Simulation summary

| formula | symmetry | case | theory | remark | result | measured |
|---|---|---|---|---|---|---|
| Ba$_{24}$SbN$_7$F$_{24}$ | Cm | (100)-oriented surface | r2SCAN | - | surface energy σ 0.27 J/m2 | - |
| GeSeS | Pmmn | - | the study of doping limits (r2SCAN+rVV10, against HSE06's band edges) | - | n-type doping limit (E$_{CBM}$ − E$_F$) -0.33 eV | - |
| ScHf2N | P-3m1 | - | r2SCAN | - | magnetization M 0.00 μB/atom | - |
| CePt$_{12}$ | I4/mmm | - | PBEsol | - | D$_{calc}$ 19.24 g/cm^3; density of states at the Fermi level 1.16 per eV per atom | - |
| Ag$_{15}$InAl$_{16}$Se$_{24}$S$_8$ | P1 | - | r2SCANh | - | calculated band gap 1.40 eV | - |
| Mg$_2$Ti$_3$Ta$_4$N$_9$ | R$\bar{3}$m | - | r2SCAN | - | volume per atom 10.2 Å^3/atom | - |
| Na$_3$SbO | Cm | - | r2SCAN+rVV10 | - | E$_f$ -1.04 eV/atom | - |
| ordered Mg$_{0.5}$Zn$_{0.5}$Te | I$\bar{4}$2d | - | HSE06 with spin-orbit coupling where it matters, at 300 K | - | valence-band DOS effective mass m$_d$* from HSE06 0.85 m0 | - |
| Mn$_2$Fe$_3$Ga$_3$ | Pmmm | (001)-oriented surface | r2SCAN | - | surface energy σ 1.32 J/m2 | - |
| M-YTaO$_4$ | - | (010)-oriented surface | r2SCAN | - | ionisation energy 7.88 eV | - |
| ZrFe$_4$Si$_2$ | Pnnm | (211)-oriented surface | r2SCAN | - | electron work function 4.30 eV | - |
| CeY$_3$N$_4$ | Pm$\bar{3}$m | - | r2SCAN | the magnetic order is undecided | magnetization M 0.00 μB/atom | - |
| AuGaS2 | Ibam | (010) surface | r2SCAN+rVV10 | - | surface energy σ 0.20 J/m2 | - |
| Na2HgGeO4 | Pmn21 | - | r2SCAN | - | magnetization M 0.00 μB/atom | - |
| TcP$_2$O$_6$ | C2/c | - | r2SCAN | - | volume per atom 12.9 Å^3/atom | - |
| LiIrSn$_2$ | P$\bar{3}$m1 | - | r2SCAN+rVV10 | - | calculated band gap 0.00 eV | - |
| MoB2 | C2/m | - | r2SCAN | - | magnetization M 0.00 μB/atom | - |
| Cs7TlSbTe4F23 | P1 | - | r2SCAN+rVV10 | - | volume per atom 21.8 Å^3/atom | - |
| MnAs$_2$O$_4$ | P4$_2$/mbc | - | r2SCAN+U | - | magnetization M 0.00 μB/atom | - |
| VFeB$_6$ | P6$_3$/mmc | - | r2SCAN | - | E$_f$ -0.16 eV/atom | - |
| Mg2GeO4 | Pnma | - | r2SCAN+rVV10 | - | D$_{calc}$ 4.09 g/cm^3; E$_{hull}$ (compound itself excluded from the hull) 30 meV/atom; cohesive energy (E$_{coh}$) 5.31 eV/atom | density 4.04 g/cm³ (olivine) |
| cinnabar-type HgSe | - | - | r2SCAN | - | volume per atom 27.9 Å^3/atom | HgSe (F-43m): volume 28.15 Å³/atom (diffraction) |
| HfZr$_4$N$_6$ | Cmcm | (001)-oriented surface | r2SCAN | - | surface energy σ 1.38 J/m2 | - |
| TiTa$_3$S$_6$ | P6$_3$/mcm | - | rev-vdW-DF2 | - | D$_{calc}$ 7.35 g/cm^3; E$_{hull}$ (compound itself excluded from the hull) -11 meV/atom; density of states at the Fermi level 0.58 per eV per atom | - |
| Ni$_7$Be$_5$ | P$\bar{3}$m1 | - | r2SCAN | - | volume per atom 9.0 Å^3/atom | - |
| MnV$_2$O$_3$ | Cmcm | - | HSE06 | - | calculated direct band gap 2.84 eV | - |
| ordered InAs$_{0.25}$P$_{0.75}$ | P$\bar{4}$3m | - | G0W0 with spin-orbit coupling | - | calculated band gap 1.09 eV | - |
| Ag$_3$Ga$_4$O$_8$ | R$\bar{3}$m | neutral vacancy on the Ag sublattice | r2SCAN with the RPA's correction | - | RPA-corrected E$_f$(V_Ag) 2.22 eV | - |
| Ca$_3$GdPd$_{11}$AuO$_{16}$ | Cm | - | r2SCAN | - | volume per atom 12.2 Å^3/atom | - |
| Sc$_4$AlZrN$_4$ | P6$_3$/mmc | (0001)-oriented surface | r2SCAN+rVV10 | - | surface energy σ 2.05 J/m2 | - |
| Heusler Pd$_2$MnGe | Fm$\bar{3}$m | - | r2SCAN | - | maximum on-site magnetic moment 4.11 μB; μ_0M_s 0.85 T; absolute spin polarisation at the Fermi level 6 %; E(lowest non-FM order) − E(FM) 32 meV per magnetic atom | saturation moment per atom 0.8 μB |
| Ni | Fm$\bar{3}$m | treated as non-magnetic | r2SCAN | - | D$_{calc}$ 9.38 g/cm^3; cohesive energy (E$_{coh}$) 4.53 eV/atom; density of states at the Fermi level 3.422 per eV per atom | Ni (Fm-3m): cohesive energy 4.46 eV per atom (heat of atomization); Ni (fcc, Fm-3m): density 8.9 g/cm³ (298 K) |